Calculated properties

DFT-PBEsol predicts that monoclinic Cd$_4$Pb$_4$S$_7$Se (#8) (+2.4% [001] uniaxial strain, lateral dimensions fixed) has a computed minimum vertical band gap of 1.665 eV. SCAN predicts that rhombohedral ScLaB$_2$Se$_6$ (#148) has an effective mass of electrons of 1.05 m_e. DFT (LDA) predicts that hexagonal Co$_5$Y (#191) has a DOS within ~0.2 eV of E$_F$ of 1.711 states/eV per atom and a spin polarization around the Fermi energy of -66.47 %. PW91 gives orthorhombic MoW$_2$O$_9$ (#65) (under biaxial strain of -1.6% in the (001) plane) a strain energy per atom of 11.16 meV per atom and a direction-averaged in-plane stress σ$_{ip}$ (positive for tension) of -7.539 GPa. EAM (force field) predicts that FePt2Ni2 (Imm2) has a cell volume per atom of 12.4 Å^3/atom. DFT (LDA) gives rhombohedral HgMg$_6$Te$_7$ (#160) a harmonic average of the effective mass of holes over crystal directions of 0.259 m_e. DFT (r2SCAN) gives In3Al2As5 (Cm) (+1.5% biaxial strain in the (001) plane, other dimensions held) a strain energy per atom of 5.231 meV per atom and a direction-averaged in-plane stress σ$_{ip}$ (positive for tension) of 2.114 GPa. PBE0@PBE gives trigonal Sn$_3$ZrSe$_8$ (#164) (under biaxial strain of +0.75% in the (0001) plane) a computed minimum vertical band gap of 1.852 eV. PET-OMat-S (machine-learned potential) gives rhombohedral HgAsSe$_2$ (#166) a cell volume per atom of 23.9 Å^3/atom. In experiments on unstrained HfO2 (phase not stated), the smallest direct gap is 5.9 eV. GW (G0W0 from PBE) gives anatase hafnium(IV) oxide (-3% (001) biaxial strain, out-of-plane dimension fixed) a computed minimum vertical band gap of 6.898 eV. DFT-PBEsol gives Ruddlesden-Popper distrontium stannate (#139) (+1.6% (110) biaxial strain, out-of-plane dimension fixed) (remark: doubtful) a harmonic average of the effective mass of holes over crystal directions of 1.358 m_e. PET-MAD-S 1.6 (machine-learned potential) predicts that Sc3BAl2N6 (Amm2) has an E$_{form}$ of -1.32 eV per atom. AM05 gives monoclinic TaSbO$_5$ (#10) (under biaxial strain of +2.4% in the (001) plane) a cell volume per atom of 14.4 Å^3/atom. In the lab, unstrained NiO (NaCl type, rhombohedrally distorted, R-3m) shows an ordered moment of 1.8 μB (for Ni). mBJ predicts that rhombohedral NiO (nickelous oxide) (#166) (+3% uniaxial strain parallel to [11$\bar{2}$0]) has a largest local spin magnetic moment μ$_{spin}$ of 1.719 μB. DFT (r2SCAN) predicts that monoclinic Pb$_6$S$_5$Se (#12) (pressurized to 4 GPa) has a cell volume per atom of 25.5 Å^3/atom. DFT (r2SCAN) gives SrLaAuSi3 (Amm2) an E$_{form}$ of -0.73 eV per atom. DFT (r2SCAN) gives monoclinic CrKP$_2$O$_7$ (#5) (remark: doubtful) an effective mass of electrons of 2.51 m_e. Experimentally, unstrained IrTe2 (C2/m) has a band gap of 0 eV (a metal, no gap). PBE+D3(BJ) gives 1T-iridium ditelluride (+3% (0001) biaxial strain, out-of-plane dimension fixed) a computed energy gap of 0.00 eV. DFT-PBEsol predicts that L12 PtNi3 (Pm-3m) has a DOS within ~0.2 eV of E$_F$ of 1.628 states/eV per atom, a spin polarization around the Fermi energy of -64.36 %, a VRH shear modulus G of 102.4 GPa, a modulus of elasticity (Hill average) of 268.4 GPa, a single-crystal elastic constant C11 of 319.9 GPa and a single-crystal elastic constant C12 of 194.3 GPa. DFT-PBE gives TaNb2N3 (Amm2) a longest N–neighbour distance in the first coordination sphere of 2.226 angstrom. PBE+U predicts that rhombohedral Ni$_3$FeMg$_2$O$_8$ (#166) has a unit cell dimension a of 5.951 angstrom and a c-axis lattice parameter of 14.52 angstrom. GW (G0W0 from PBE) gives trigonal Mg$_2$STe (#156) a computed minimum vertical band gap of 2.877 eV. Experiment gives FePd3 (Pm-3m) a saturation moment per atom of 1.09 μB (experimental moment per formula unit). SCAN gives L12 FePd$_3$ a magnetization M of 1.12 Bohr magnetons per atom. DFT-PBE predicts that orthorhombic TiWO$_4$ (#65) has a unit cell dimension a of 6.684 angstrom, a length of lattice vector b of 6.924 angstrom, a c-axis lattice parameter of 2.876 angstrom, a ρ$_{calc}$ of 7.378 g cm⁻³, a ⟨d$_{NN}$⟩ of 1.992 angstrom and a shortest center-to-vertex distance in the W coordination polyhedron of 1.974 angstrom.